compound & space group & system & functional & remark & result & observed \\
\hline
ZnIn2Se4 & P-42m & -1% biaxial strain in the (001) plane & GGA-PBEsol & - & E$_{strain}$ 0.850 meV/atom; average in-plane normal stress (+ tensile, − compressive) -0.522 GPa & - \\
TiCo$_{5}$ & No. 38 & - & GGA-PBEsol & - & magnetization M 0.8 μB per atom & - \\
Zn$_{3}$MgO$_{4}$ & No. 115 & +3% biaxial strain in the (001) plane, other dimensions held & rigid-ion Morse (force field) & - & E$_{strain}$ 17.97 meV/atom; average in-plane normal stress (+ tensile, − compressive) 7.586 GPa & - \\
Pd3In & Pm-3m & -0.75% biaxial strain in the (111) plane & DFT-LDA & - & volume per atom 15 Å3/atom & - \\
SnGeSSe & No. 160 & at 0.5 GPa & r²SCAN & - & a-axis lattice constant 3.979 Å; lattice parameter c 21.17 Å; volumetric mass density 5.190 g/cc; average distance from each atom to its closest neighbor 2.678 Å; minimum first-shell distance around Ge 2.657 Å; maximum first-shell Ge–neighbour separation r$_{max}$ 3.032 Å & - \\
Sn$_{6}$STe$_{5}$ & No. 164 & at 3 GPa & r²SCAN & - & volumetric strain -5.712 % & - \\
Pt$_{3}$Nb$_{2}$Ta & No. 123 & - & PBEsol+SOC & - & near-Fermi-level density of states (DOS, window half-width ≈ 0.2 eV) 0.619 states/eV per atom & - \\
AgRbSe & No. 129 & - & CAM-B3LYP & - & computed minimum direct energy gap 3.980 eV & - \\
Zr$_{2}$SbS & No. 160 & on the lattice of Ti2SbS & BLYP & - & near-Fermi-level density of states (DOS, window half-width ≈ 0.2 eV) 0.471 states/eV per atom; average Fermi velocity 5.883 10⁵ m/s & - \\
perovskite AlTi$_{3}$C & - & - & r²SCAN & - & ΔE$_{f}$ -0.7 eV atom⁻¹ & - \\
ZnBeSe$_{2}$ & No. 160 & +3% uniaxial strain along [0001] & HSE06+BSE & - & index of refraction n at a wavelength of 589 nm accounting for electron-hole attraction 2.751 & - \\
AuPt$_{5}$ & No. 123 & - & LDA+SOC & doubtful: it includes the strain energy of another functional's geometry & ΔE$_{f}$ 0.0 eV atom⁻¹ & - \\
AgTi$_{2}$ & No. 139 & - & HSE & - & near-Fermi-level density of states (DOS, window half-width ≈ 0.2 eV) 0.377 states/eV per atom; average Fermi velocity 5.453 10⁵ m/s & - \\
NbRhCo2Ni2 & Imm2 & - & r2SCAN+rVV10 & - & volume per atom 12 Å3/atom & - \\
In$_{2}$Zn$_{2}$CdO$_{6}$ & No. 160 & - & MACE-MPA-0 (machine-learned potential) & - & elastic tensor component C$_{44}$ 35.01 GPa; Poisson's ratio (Voigt–Reuss–Hill average) 0.363; longitudinal wave speed c$_{L}$ in a polycrystal 5.334 km s⁻¹; aggregate shear-wave velocity V$_{S}$ 2.475 km s⁻¹; Debye temperature from elastic wave velocities 344.1 K & - \\
chalcopyrite magnesium silicon arsenide & - & +1.5% biaxial strain in the (001) plane & B3PW91 & - & computed band-gap energy 2.2 eV & unstrained MgSiAs2 (I-42d): band gap = 1.83 eV \\
beryllium oxide & No. 216 & -3% biaxial strain in the (001) plane & GGA-PBEsol & - & n$_{∞}$ (orientational average) 1.769; birefringence Δn (n$_{e}$ − n$_{o}$) 0.012 & unstrained BeO (bromellite, P63mc): refractive index = 1.728 (single crystal, birefringent), size of the birefringence = 0.015 (at 589 nm) \\
Mo2Ru2CN & Imm2 & - & mBEEF & - & near-Fermi-level density of states (DOS, window half-width ≈ 0.2 eV) 0.650 states/eV per atom & - \\
2H-tin disulfide & No. 164 & +0.8% biaxial strain in the (10-10) plane & DFT-LDA & - & volume per atom 22 Å3/atom & - \\
Ga2BP3 & P3m1 & - & DFT-LDA & - & compression modulus 106 GPa & - \\
Sr$_{2}$SSe & No. 123 & - & HSE & - & computed minimum direct energy gap 3.264 eV & - \\
Cu$_{3}$Co$_{4}$Ti & No. 139 & - & SOGGA & - & magnetization M 0.6 μB per atom & - \\
indium & No. 166 & - & HSE12s & - & near-Fermi-level density of states (DOS, window half-width ≈ 0.4 eV) 0.345 states/eV per atom & - \\
MoLi$_{2}$NaF$_{6}$ & No. 148 & -3% uniaxial strain along [0001] & HSE & - & magnetization M 0.3 μB per atom & - \\